First-principles data

As measured, Mg(OH)2 (P-3m1) has a static permittivity of 7 (powder).
Task: estimate the HSE result for brucite (Mg(OH)2).
Answer: static dielectric constant ε0 6.5

Experimentally, LaAl3 (P63/mmc) has a = 6.667, c = 4.616 Å (hexagonal, precipitate in Ti alloy).
Task: estimate the vdW-DF3-opt2 result for Ni3Sn-type LaAl3 in P63/mmc, hexagonal.
Answer: unit-cell parameter a 6.659 Å and lattice constant c 4.593 Å

Q: What does r2SCANh give for KCu4AsS4 in P21 (on the r2SCAN structure)?
A: The theoretical minimum direct energy gap is 2.12 eV.

Q: What does r²SCAN give for tetragonal Eu2ZnGe2OS6 in P-421m, tetragonal?
A: The mean atomic volume is 22.5 Å^3/atom.

Q: What does r2SCAN+D3 give for RbCuZrSe3 in Cmcm?
A: The formation energy from the elements is -1.33 eV per atom.

In experiments on LiCoO2 (R-3m), a = 2.816, c = 14.056 Å (alpha-NaFeO2 type).
Task: estimate the AM05 result for layered LiCoO2.
Answer: unit-cell parameter a 2.818 Å and lattice constant c 13.854 Å

Q: What does PBE+D3 give for Cu3CdTi4O12 in Im-3?
A: The static dielectric constant ε0 is 248.0.

In the lab, Cr3Si (Pm-3n) shows a volume of 11.81 Å³/atom (diffraction).
Task: estimate the RPBE result for A15 Cr3Si.
Answer: mean atomic volume 11.7 Å^3/atom

In experiments on LiGaSe2 (Pna21), a = 6.832, b = 8.237, c = 6.535 Å (diffraction, on the paper's own axes).
Q: What does revPBE+D3 give for LiGaSe2 in Pna21?
A: The unit-cell parameter a is 6.797 Å, the b lattice parameter is 8.095 Å and the lattice constant c is 6.512 Å.

Task: estimate the vdW-DF-cx result for cubic OsTe2 in Pa-3, cubic.
Answer: formation energy from the elements -0.07 eV per atom

Task: estimate the r2SCANh result for Cs2AgBiCl6 double perovskite in Fm-3m, cubic (cell and ions relaxed in r2SCAN+rVV10).
Answer: theoretical minimum direct energy gap 3.83 eV

Q: What does r2SCAN0 give for BaLa2In2Se7 in Pbam (on the r2SCAN+rVV10 structure)?
A: The theoretical band-gap energy is 2.44 eV.

As measured, WC (P-6m2) has a C33 of 972 GPa (single crystal, ultrasonic pulse-echo) and a C44 of 328 GPa (single crystal, ultrasonic pulse-echo).
Q: What does r2SCAN+rVV10 give for hexagonal WC?
A: The elastic stiffness coefficient c33 is 1010 GPa, the elastic stiffness coefficient c44 is 322 GPa and the elastic stiffness coefficient c66 is 250 GPa.

In experiments on HgSe (F-43m), the C44 is 22.7 GPa (ultrasonic wave velocities).
Task: estimate the AM05 result for tiemannite (HgSe).
Answer: elastic stiffness coefficient c33 59.3 GPa, elastic stiffness coefficient c44 23.7 GPa and elastic stiffness coefficient c66 23.7 GPa

In the lab, MgSiO3 (enstatite, Pbca) shows a band gap of 8.8 eV (300 K, normal-incidence specular reflectance).
Task: estimate the optB88-vdW result for akimotoite (MgSiO3).
Answer: theoretical band-gap energy 6.06 eV

Q: What does mTASK give for rhombohedral NaInSe2 in R-3m, rhombohedral (r²SCAN-relaxed geometry)?
A: The theoretical band-gap energy is 2.57 eV.

Task: estimate the r2SCAN+D4 result for orthorhombic BeSiN2 in Pna21, orthorhombic.
Answer: formation energy from the elements -1.47 eV per atom

When BaPd2As2 (I4/mmm) is measured, a = 4.489, c = 10.322 Å (ThCr2Si2-type tetragonal, single crystal, 300 K, powder X-ray diffraction).
Task: estimate the LDA result for ThCr2Si2-type BaPd2As2 in I4/mmm, tetragonal.
Answer: unit-cell parameter a 4.409 Å and lattice constant c 10.290 Å

Task: estimate the PBEsol-1/2 result for α-MgH2 (r²SCAN-relaxed geometry).
Answer: theoretical minimum direct energy gap 7.28 eV

In experiments on MnCO3 (R-3c), the volume is 10.29 Å³/atom (295 K, diffraction).
Task: estimate the r2SCAN+D4 result for rhodochrosite (MnCO3) in R-3c, rhombohedral.
Answer: mean atomic volume 10.2 Å^3/atom

Measurements on MgWO4 (P2/c) find a = 4.689, b = 5.675, c = 4.928 Å (wolframite, powder x-ray diffraction, on the paper's own axes).
Task: estimate the r²SCAN result for huanzalaite (MgWO4).
Answer: unit-cell parameter a 4.690 Å, b lattice parameter 5.692 Å and lattice constant c 4.930 Å

As measured, LaTe3 (Cmcm) has a Debye temperature of 180 K (from the low-temperature heat capacity, on a single crystal).
Q: What does r2SCAN+D4 give for LaTe3 in Cmcm?
A: The speed of sound for longitudinal waves is 3.22 km s⁻¹, the transverse sound velocity vt is 1.82 km s⁻¹ and the Debye temperature θD is 179 K.

Q: What does revTPSS give for orthorhombic Cs2AgF4 in Cmce, orthorhombic?
A: The unit-cell parameter a is 14.363 Å, the b lattice parameter is 6.519 Å and the lattice constant c is 6.516 Å.

Q: What does PBE0 give for Zr2InC MAX phase?
A: The effective isotropic shear modulus μ is 92.3 GPa, the polycrystalline Young's modulus E is 224 GPa, the isotropic Poisson ratio ν is 0.214, the elastic stiffness coefficient c11 is 275 GPa, the elastic stiffness coefficient c12 is 71.4 GPa and the elastic stiffness coefficient c13 is 60.5 GPa.